DFT results

compound  symmetry  system  lab value  theory  volume [Å³/atom]
β-acetonitrile (C₂H₃N)  Cmc2₁  at 3 GPa  C2H3N (Cmc21) at ambient pressure: volume 10.74 Å³/atom (206 K, diffraction)  r2SCAN+D3(BJ)  8